SnGeSi<sub>4</sub>O<sub>12</sub> (C2); HSE06@PBE; computed band gap 5.71 eV
Mo<sub>4</sub>S<sub>5</sub>SeTe<sub>2</sub> (Cm); LDA; computed band gap 0.60 eV
wurtzite BeTe; r²SCAN; computed band gap 2.57 eV; vs lab value: BeTe (F-43m): band gap 2.8 eV (indirect)
Be6P2BiAs (Fmm2); HSEsol; computed band gap 0.00 eV
β-MgCl2 (P-3m1); PBE+D3(BJ); computed band gap 5.54 eV; vs lab value: MgCl2 (R-3m): band gap 9.2 eV
wurtzite CdTe (P6<sub>3</sub>mc), (10-10) slab, 8.1 Å film; WC; computed band gap 1.33 eV; vs lab value: CdTe (P63mc): band gap 1.47 eV (film, UV-Vis absorption)
BiSbI<sub>6</sub> (R3), two-dimensional (2D) nanosheet, 1 layer; HSE06@PBE; computed band gap 2.92 eV
Ni<sub>2</sub>AuSn, (110)-oriented film, about 9 Å thick; GGA-PBE; computed band gap 0.00 eV
ferroelectric LiTaO<sub>3</sub> (R3c); vdW-DF2; computed band gap 3.56 eV; vs lab value: band gap 4.5 eV (UV absorption edge)
alpha-SnSe (Pnma); optB88-vdW; computed band gap 0.83 eV; vs lab value: band gap 0.83 eV (orthorhombic Pnma layered, 295 K, near-infrared absorption spectroscopy)
ordered Sn<sub>0.5</sub>Si<sub>0.5</sub>O<sub>2</sub> (Cmmm), (010) slab, 6.4 Å film; WC; computed band gap 1.36 eV
PbMgSSe (R3m), (11-20) surface, 4.0 Å film; HSE06@PBE; computed band gap 3.32 eV
VP, (10-10)-oriented film, about 8 Å thick; WC; computed band gap 0.00 eV
TeO<sub>3</sub> (Pnma), (100) slab, 13.2 Å film; RPBE; computed band gap 0.30 eV; vs lab value: bulk TeO3 (VF3-type rhombohedral (phase I, beta-TeO3), R-3c): band gap 3.25 eV (powder)
MgCd<sub>2</sub>ZnTe<sub>4</sub> (Cm), (010) slab, 11.5 Å film; MS2; computed band gap 1.85 eV
SnGeSi<sub>2</sub>O<sub>8</sub> (P1); HSE; computed band gap 4.84 eV
K<sub>2</sub>S (Fm-3m), (111) slab, 8.3 Å film; HSE06@PBE; computed band gap 3.01 eV
BiTeCl (P63mc); r2SCAN+rVV10; computed band gap 1.49 eV; vs lab value: band gap 0.77 eV (an absorption edge that doping may raise slightly, at 5 K, by infrared transmission, on thin flakes)
ordered Ti<sub>0.5</sub>Zr<sub>0.5</sub>O<sub>2</sub> (I-4m2); HSE; computed band gap 3.68 eV; vs lab value: Ti0.5Zr0.5O2 (alloy, Pbcn): band gap 3.65 eV (diffuse reflectance at room temperature)
MoSeS (C2/m); PBE+D3(BJ); computed band gap 0.74 eV; vs lab value: MoSeS (P3m1): optical gap 1.78 eV (film, 1 layer, 0 K, photoluminescence of the neutral exciton)
rocksalt MgS (Fm-3m); PBE+D3(BJ); computed band gap 2.71 eV
Mg<sub>2</sub>TiGeO<sub>6</sub> (R3); PBE0; computed band gap 5.78 eV
Hg2SSe (P3m1), (11-20) surface, 8.5 Å film; GGA-PBE; computed band gap 0.94 eV
NbVN<sub>2</sub> (P3m1), (11-20) slab, 9.2 Å film; GGA-PBE; computed band gap 0.00 eV
ScCu<sub>2</sub>AlO<sub>4</sub> (P-3m1); HSEsol; computed band gap 3.49 eV
MnP-type NiGe, (010) slab, 6.9 Å film; optB88-vdW; computed band gap 0.00 eV
ordered Ga<sub>0.5</sub>Al<sub>0.5</sub>Sb (R3m), (11-20) slab, 8.8 Å film; GGA-PBE; computed band gap 0.74 eV
BN (F-43m), (110) surface, 9.0 Å film; PBE0@PBE; computed band gap 4.47 eV; vs lab value: bulk BN (zincblende, F-43m): band gap 6.4 eV (300 K)
Ir2Co (Immm), (100) surface, 5.3 Å film; GGA-PBE; computed band gap 0.00 eV
Pb<sub>3</sub>SiC<sub>2</sub> (P3m1), two-dimensional (2D) nanosheet, 1 layer; LDA; computed band gap 0.00 eV
In<sub>2</sub>Al<sub>3</sub>Ga<sub>5</sub>N<sub>10</sub> (Pm); HSE06@PBE; computed band gap 1.95 eV
ZnAl<sub>2</sub>S<sub>4</sub> (Fd-3m); HSE; computed band gap 3.45 eV; vs lab value: band gap 3.42 eV (spinel)